HSEsol run on Ag7BeHgIn23As16Se16 [P1] finished: volume = 27.2 Å³ per atom
DFT-r2SCAN run on CaZr2N3 [P-3m1] finished: volume = 12.8 Å³ per atom
DFT-r2SCAN run on Cu3Au-type TiIr3 finished: volume = 14.3 Å³ per atom; vs observed: volume = 14.21 Å³/atom (diffraction)
DFT-PBEsol run on La2OsO5 [#87] finished: volume = 14.8 Å³ per atom
DFT-r2SCAN run on TaMnGe [#189] finished: volume = 15.0 Å³ per atom
DFT-PBEsol run on Zr2Nb2C3As [#194] finished: volume = 13.3 Å³ per atom
DFT-r2SCAN run on Fe3SnGe [R-3m] finished: volume = 15.3 Å³ per atom
DFT-r2SCAN run on ordered In0.75Ga0.25N [#31] finished: volume = 14.4 Å³ per atom
r2SCAN+U run on Ni2Si4O11 [#1] finished: volume = 13.2 Å³ per atom
DFT-r2SCAN run on CrB-type HfAl finished: volume = 18.7 Å³ per atom
r2SCAN+rVV10 run on Ca2PBr [R-3m] finished: volume = 26.6 Å³ per atom
r2SCAN+U run on Tl2WO4 [#2] finished: volume = 18.3 Å³ per atom
r2SCAN+rVV10 run on In2SiSe4 [I222] finished: volume = 28.8 Å³ per atom
r2SCAN+U run on Mo3(P2O7)2 [#2] finished: volume = 13.0 Å³ per atom
DFT-r2SCAN run on Y2Co3Ru3B4 [P6/mmm] finished: volume = 11.9 Å³ per atom
DFT-r2SCAN run on Ti2Mo2C3As2 [#164] finished: volume = 12.4 Å³ per atom
DFT-r2SCAN run on Pt10Zn6B [#44], no spin finished: volume = 14.3 Å³ per atom
DFT-r2SCAN run on Na15Al17Se32 [P1] finished: volume = 25.8 Å³ per atom
r2SCAN+rVV10 run on BeHf4Zr2Cl12 [#1] finished: volume = 22.7 Å³ per atom
DFT-r2SCAN run on ScZr11N16 [#12] finished: volume = 13.6 Å³ per atom
DFT-r2SCAN run on Ag4TeO4(SO4) [#15] finished: volume = 13.9 Å³ per atom
DFT-r2SCAN run on Mg3WO6 [R3] finished: volume = 10.5 Å³ per atom
r2SCAN+rVV10 run on Sc3RuBr4 [I4/m] finished: volume = 28.4 Å³ per atom
r2SCAN+rVV10 run on SnVO4 [#65] finished: volume = 10.8 Å³ per atom
DFT-r2SCAN run on Y7Ga16Sb [Cm] finished: volume = 21.3 Å³ per atom
DFT-r2SCAN run on Sr10Ce2Cu3O6N6 [#71] finished: volume = 17.3 Å³ per atom
r2SCAN+rVV10 run on (As4S5)(S8)3 [#1] finished: volume = 27.5 Å³ per atom
r2SCAN+D4 run on UO2(SeO4) [#2] finished: volume = 16.7 Å³ per atom; vs observed: UO2(SeO4) (P21/c): volume = 15.43 Å³/atom (diffraction)
HSEsol run on Ag8HgCdIn7AsTe7S7 [#1], no spin finished: volume = 28.4 Å³ per atom
r2SCAN+rVV10 run on RbK2Rh9In3Sn8 [#187] finished: volume = 24.3 Å³ per atom
HSEsol run on C3H6B5P5O20 [P21] finished: volume = 9.8 Å³ per atom
DFT-r2SCAN run on V4Mn2CoSi [R-3m] finished: volume = 13.0 Å³ per atom